formula & space group & system & method & remark & maximum zone-center phonon frequency (no LO-TO splitting) [cm⁻¹] & measured \\
\hline
SnPb & R$\bar{3}$m, no. 166 & - & r2SCAN & without LO-TO splitting & 163 & - \\
In2AlGaTe4 & P1 & - & PET-OMAD-S (machine-learned potential) & without LO-TO splitting & 314 & - \\
Ta$_{3}$Se & Pm$\bar{3}$n, no. 223 & - & PET-OMat-S (machine-learned potential) & without LO-TO splitting & 240 & - \\
PtNb$_{2}$ & I4/mcm, no. 140 & - & HSE06 & without LO-TO splitting & 275 & - \\
AgPt$_{8}$ & I4/mmm, no. 139 & - & GFN1-xTB (tight binding) & without LO-TO splitting & 158 & - \\
ordered Hg$_{0.2}$Zn$_{0.8}$S$_{0.2}$Se$_{0.8}$ & R3m, no. 160 & -0.5% isotropic strain within the (10$\bar{1}$0) plane & MACE-MPA-0 (machine-learned potential) & without LO-TO splitting & 299 & - \\
ordered In$_{2}$Se$_{2.5}$S$_{0.5}$ & Cm, no. 8 & -2.4% [010] uniaxial strain & r2SCAN+D3(BJ) & without LO-TO splitting & 296 & - \\
ordered Mg$_{0.2}$Zn$_{0.8}$Se$_{0.4}$Te$_{0.6}$ & R3m, no. 160 & uniaxial ε_[1$\bar{1}$00] = +2%, ε$_{⊥}$ = 0 & r2SCAN & without LO-TO splitting & 296 & - \\
alpha-GeTe & R3m, no. 160 & +1% [1$\bar{1}$00] uniaxial strain & HSE06 & without LO-TO splitting & 154 & unstrained GeTe (rhombohedral ferroelectric, R3m): highest zone-centre phonon = 127 cm⁻¹ (Raman scattering) \\
Al$_{2}$SeSBr$_{2}$ & P$\bar{1}$, no. 2 & - & r2SCAN+D3(BJ) & without LO-TO splitting & 499 & - \\
ordered Mg$_{0.5}$Cd$_{0.25}$Zn$_{0.25}$Se & P$\bar{4}$m2, no. 115 & +1% isotropic strain within the (110) plane & r2SCAN & without LO-TO splitting & 333 & - \\
ordered Cd$_{0.25}$Hg$_{0.75}$Te & I$\bar{4}$2m, no. 121 & - & optPBE-vdW & without LO-TO splitting & 138 & - \\
In2Ga2N3Sb & R3m & at 4 GPa & PBEsol & without LO-TO splitting & 639 & - \\
V$_{2}$SrO$_{6}$ & C2/m, no. 12 & +0.8% isotropic strain within the (010) plane & r2SCAN & without LO-TO splitting & 935 & - \\
Ga2Al3As3Sb2 & Imm2 & +1.5% biaxial strain in the (001) plane & PBEsol & without LO-TO splitting & 352 & - \\
Ag$_{5}$Ir & Cmmm, no. 65 & - & PET-OMat-S (machine-learned potential) & without LO-TO splitting & 171 & - \\
3R-NbS$_{2}$ & R3m, no. 160 & +0.5% isotropic strain within the (0001) plane & GFN1-xTB (tight binding) & doubtful: it relaxed to a cell whose proportions differ from the given one's by over 8%; without LO-TO splitting & 336 & unstrained NbS2 (3-layer polytype, R3m): highest zone-centre phonon = 450 cm⁻¹ (Raman spectroscopy) \\
Sc$_{3}$GeTe$_{2}$ & Immm, no. 71 & - & PET-OMAD-S (machine-learned potential) & without LO-TO splitting & 252 & - \\
CdAg$_{2}$GeS$_{3}$Se & Cm, no. 8 & - & r2SCAN & without LO-TO splitting & 366 & - \\
SnMgN$_{2}$ & I4$_{1}$/amd, no. 141 & - & PBEsol & without LO-TO splitting & 580 & - \\
GaNi$_{2}$Ta & Fm$\bar{3}$m, no. 225 & - & LDA & without LO-TO splitting & 202 & - \\
ZnIrBa$_{2}$O$_{6}$ & Fm$\bar{3}$m, no. 225 & - & MACE-MPA-0 (machine-learned potential) & not the ground state; without LO-TO splitting & 657 & - \\
ordered Mg$_{0.5}$Hg$_{0.5}$S & P$\bar{4}$m2, no. 115 & - & r2SCAN & without LO-TO splitting & 349 & - \\
Pt2Si & I4/mmm & - & HSE06 & without LO-TO splitting & 333 & - \\